Calculated properties

rhombohedral Bi16LaO48Sc15 in R3, rhombohedral was studied in r2SCANh, where its cell volume per atom equals 14 A^3/atom.
Within r2SCAN, triclinic Hf4MgO24Sc10 in P-1, triclinic (spin-restricted) is found to have a cell volume per atom of 12 A^3/atom.
triclinic Cu4O32TeW7Y4 in P1, triclinic was studied in HSE06, where its cell volume per atom equals 12 A^3/atom.
Experiment gives MoN (P63mc) a volume of 10.01 Å³/atom (diffraction). delta3-MoN was studied in r2SCAN+rVV10, where its cell volume per atom equals 10 A^3/atom.
Within r2SCAN+rVV10, Bi4Te3S3 in R3m is found to have a cell volume per atom of 30 A^3/atom.
tetragonal CuPt2Zn in P4/mmm, tetragonal was studied in r2SCAN, where its cell volume per atom equals 14 A^3/atom.
tetragonal ordered Ga0.5Al0.5Sb in P-4m2, tetragonal was studied in r2SCAN, where its cell volume per atom equals 29 A^3/atom.
tetragonal BaGe2Mg6 in P4/mmm, tetragonal was studied in r2SCAN, where its cell volume per atom equals 24 A^3/atom.
Within HSE06, triclinic N4SnSr4 in P-1, triclinic is found to have a cell volume per atom of 19 A^3/atom.
cubic Mg6O8Ti in Fm-3m, cubic was studied in r2SCANh, where its cell volume per atom equals 10 A^3/atom.
Within r2SCAN, hexagonal N3Sr3W in P63/m, hexagonal is found to have a cell volume per atom of 21 A^3/atom.
Experimentally, Ir (Fm-3m) has a volume of 14.15 Å³/atom (diffraction). Ir was studied in r2SCAN, where its cell volume per atom equals 14 A^3/atom.
Within r2SCAN, Ti3InO in Cmcm is found to have a cell volume per atom of 15 A^3/atom.
Measurements on In2S3 (R-3c) find a volume of 21.83 Å³/atom (diffraction). tetragonal In2S3 in I41md, tetragonal was studied in r2SCAN+rVV10, where its cell volume per atom equals 30 A^3/atom.
Within r2SCAN+rVV10, monoclinic CuHgInTe3 in Cc, monoclinic is found to have a cell volume per atom of 31 A^3/atom.
La4O in Pm-3m was studied in r2SCAN+rVV10, where its cell volume per atom equals 28 A^3/atom.